DFT-HSE06 predicts that tetragonal TlSn2Br5 in No. 140 has a theoretical direct band gap of 3.19 eV.

DFT-r2SCAN gives tetragonal Sr3Ag2Zn4Ga6 in No. 139 a theoretical band gap Eg of 0.00 eV.

DFT-HSE06 predicts that Ruddlesden–Popper K2NiF4 has a theoretical band gap Eg of 6.32 eV.

DFT-PBEsol gives NaBO2 in R-3c a magnetic moment per atom of 0.00 Bohr magnetons per atom.

DFT-r2SCAN predicts that triclinic HfTa2B7 in No. 2 has a mass per unit volume of 10.66 g/cm^3, an atomisation energy per atom of 7.33 eV per atom and a DOS at EF of 0.10 per eV per atom.

DFT-r2SCAN gives tetragonal KRh2Sb2 in No. 139 (spin polarisation off) a mass per unit volume of 6.43 g/cm^3, an atomisation energy per atom of 3.92 eV per atom and a DOS at EF of 0.34 per eV per atom.

r2SCAN+rVV10 gives hexagonal K2NiBr6 in No. 186 an average volume per atom of 28.0 Å^3/atom.

DFT-r2SCAN gives LaNi2Be3 in P6/mmm a heat of formation of -0.15 eV per atom.

HSEsol gives rock-salt RbI in Fm-3m an average volume per atom of 48.7 Å^3/atom. When it is measured, the volume is 49.47 Å³/atom (diffraction).

DFT-PBE gives Zr2FeCo3 in P63/mmc a magnetic moment per atom of 0.00 Bohr magnetons per atom.

PBE+U gives orthorhombic Co2CrBr6 in No. 58 a site magnetic moment (max.) of 3.57 μB, a saturation magnetic polarisation Js of 0.00 T and an energy change from FM to the most stable non-FM ordering of -26 meV per magnetic atom.

GW (G0W0@r2SCAN) gives KB2F7 in Pa-3 (start: r²SCAN) a theoretical band gap Eg of 14.14 eV.